GAM run on CaSiSe3 [Pm-3m] finished: Poisson's ratio (Hill average) = 0.305, longitudinal speed of sound in a polycrystal = 4.379 km/s, transverse speed of sound in a polycrystal = 2.319 km/s, elastic Debye temperature = 267.2 K
r2SCAN run on NiCuAl2 [P4/mmm], (001) plane strained biaxially by +2% finished: calculated band gap = 0.0 eV
PBEsol run on TaNb2VN4 [Pmm2], under 9 GPa (remark: without LO-TO splitting) finished: top optical phonon = 687 cm-1
PET-OMAD-S (machine-learned potential) run on LiBa2AuAs2 [P-6m2] finished: energy of formation = -0.9 eV/atom
r2SCAN run on SrCu2F6 [C2/m] finished: density = 4.175 g/cm³, mean distance to the nearest neighbour = 1.950 Å, lattice constant a = 10.63 Å, lattice constant b = 3.875 Å, lattice constant c = 7.515 Å, β of the conventional cell = 122.3 °
r2SCAN+D3(BJ) run on Y2ScIrAl3Sn2 [Amm2] finished: energy of formation = -0.9 eV/atom
MACE-MPA-0 (machine-learned potential) run on MnRh5 [Cmmm] finished: energy of formation = -0.1 eV/atom
SevenNet-0+D3(BJ) (machine-learned potential) run on InAl6Sb7 [R3] finished: bulk modulus = 53 GPa
r2SCAN run on LiGa3 [Cmmm] finished: volume = 16 Å³/atom
LDA run on MgGa2Se4 [R3m] finished: density of states within about 0.4 eV of the Fermi level = 0.324 states/eV per atom
HSE06 run on Sn4Cd4SeSTe6 [P-1] finished: calculated band gap = 0.0 eV
r2SCAN run on Y2Co4SiGe [Amm2], spins ferromagnetic (remark: doubtful) finished: volume = 16 Å³/atom
r2SCAN+D4 run on Xe [Im-3m], under 1 GPa finished: onset of strong absorption (10 per μm) = 7.783 eV, reflectance at 589 nm = 5.410 %, refractive index at 589 nm = 1.606, extinction coefficient at 589 nm = 0.000, refractive index at 193 nm = 1.876, extinction coefficient at 193 nm = 0.000; vs lab value: Xe (solid, Fm-3m) at ambient pressure: refractive index = 1.485 (at 589 nm, 80 K)
PBEsol run on inverse trirutile Cr2TeO6, FM finished: largest spin moment on one atom = 2.366 μB; vs lab value: Cr2TeO6 (tetragonal, P42/mnm): ordered moment = 2.5 μB (for Cr, neutron diffraction)
PBEsol run on ZrTaCSn [P-3m1] finished: volume = 16 Å³/atom
HSE06 run on monoclinic fergusonite LuNbO4, uniaxial strain ∥ [010]: -2% finished: lattice constant a = 7.014 Å, lattice constant b = 10.64 Å, lattice constant c = 5.062 Å, density = 7.823 g/cm³, mean distance to the nearest neighbour = 1.939 Å, shortest distance from O to its first shell of neighbours = 1.842 Å; vs lab value: LuNbO4 (C2/c): a = 6.981, b = 10.827, c = 5.041 Å (single crystal, single-crystal X-ray diffraction, on the paper's own axes)
HSE12 run on beta-As2Te3 [R-3m], +2.25% biaxial strain in the (0001) plane, other dimensions held finished: calculated band gap = 0.5 eV; vs lab value: unstrained As2Te3 (C2/m): band gap = 1.0 eV (298 K)
HSE06 run on CaO2 [I4/mmm] finished: volume = 12 Å³/atom
DSH run on FeNb2S6 [Cm], -1.6% uniaxial strain along [010] finished: calculated band gap = 1.7 eV
revPBE0 run on Sc5AgS8 [F-43m], +0.5% biaxial strain in the (111) plane finished: calculated band gap = 3.2 eV
PBEsol run on WZnAl2 [I-4m2] finished: lattice constant a = 3.695 Å, lattice constant c = 8.450 Å, density = 8.726 g/cm³, mean distance to the nearest neighbour = 2.613 Å
HSE06 run on Au2InBi [P4/mmm], uniaxial strain ∥ [100]: -0.75% (remark: doubtful: the k-mesh, or the interpolation on it, may be too coarse) finished: density of states within about 0.2 eV of the Fermi level = 0.437 states/eV per atom, mean Fermi velocity = 9.195 10⁵ m/s, energy relative to the unstrained cell = -0.295 meV/atom, uniaxial stress, positive in tension = 0.594 GPa
PET-OMat-S (machine-learned potential) run on CuHfF6 [R-3] (remark: without LO-TO splitting) finished: top optical phonon = 618 cm-1
r2SCAN run on KAlTe2 [Cccm] finished: density = 3.688 g/cm³, mean distance to the nearest neighbour = 2.875 Å, lattice constant a = 6.090 Å, lattice constant b = 14.43 Å, lattice constant c = 6.584 Å, shortest distance from Al to another atom = 2.626 Å
PBEsol run on CoPt2Cu2 [P-3m1], uniaxial strain ∥ [0001]: +2.4% finished: volume = 13 Å³/atom
BLYP run on TiZr2Ru4Ge2Si2 [Immm] finished: density of states within about 0.4 eV of the Fermi level = 0.689 states/eV per atom
r2SCANh run on Cs2KGaF6 [Fm-3m] finished: calculated smallest direct gap = 8.196 eV
PBEsol run on MoFeIr2 [Pmmm] (remark: not the ground state) finished: lowest optical phonon at the zone centre (negative if imaginary) = 112.6 cm⁻¹
r2SCAN run on LuGe [Cmcm] finished: volume = 21 Å³/atom
PET-MAD-S 1.6 (machine-learned potential) run on SrCu2SiTe4 [I222] (remark: without LO-TO splitting) finished: top optical phonon = 354 cm-1
PET-OMat-S (machine-learned potential) run on Cd2HgZn2Te5 [R3m], R3m-ordered, unlike-pair fraction 20% finished: volume = 34 Å³/atom
HSE06+D3(BJ) run on Ge2S3Se [Pm], keeping the Hf2S3Se lattice finished: calculated band gap = 1.1 eV